Simulation summary

ScGeSb in No. 129; DFT (PBEsol); E_f: -0.6 eV per atom
RbCN in Pmmn; TM; volume per atom: 25 Å3/atom
CsSbCl6 in R-3, -1.2% biaxial strain in the (0001) plane; PET-OMat-S (machine-learned potential); volume per atom: 34 Å3/atom
In₄NPAs₂ in No. 156; HSE06 hybrid DFT; bulk modulus: 70 GPa
RuPd3Al4 in Im-3m; PET-OMAD-S (machine-learned potential); bulk modulus: 171 GPa
Sb₂GaP₃ in No. 146; WC (remark: doubtful: it includes the strain energy of another functional's geometry); E_f: 0.2 eV per atom
CuFeSb in No. 129; r2SCAN meta-GGA; wavenumber of the lowest-lying optical phonon at the Brillouin zone centre (negative if imaginary): 83.58 cm⁻¹
ordered Mg₀.₄Cd₀.₆Se₀.₂Te₀.₈ in No. 160, biaxially strained by +2.4% in the (101̄0) plane; PET-MAD-S 1.6 (machine-learned potential) (remark: without LO-TO splitting); highest Γ-point phonon frequency: 295 cm⁻¹
ScNbO₄ in No. 88, same cell size and shape as LuNbO₄; HISS; calculated E_gap: 5.8 eV [measured: unstrained ScNbO4 (monoclinic wolframite-type, P2/c): band gap 4.8 eV (powder, UV-vis diffuse reflectance)]
AlCu in No. 11; r2SCAN+SOC; electronic DOS in a window of about ±0.4 eV centered on the Fermi energy: 0.251 states/eV per atom
CuAu-type NbIr, -0.5% axial strain in the [100] direction; OFR2; electronic DOS in a window of about ±0.2 eV centered on the Fermi energy: 0.803 states/eV per atom; average Fermi velocity: 6.240 10⁵ m/s; strain-induced change in total energy: 0.528 meV/atom; stress along the uniaxial loading direction (positive for tension): -1.889 GPa
Ga₂AlN₂Sb in No. 8; DFT (PBEsol); bulk modulus: 95 GPa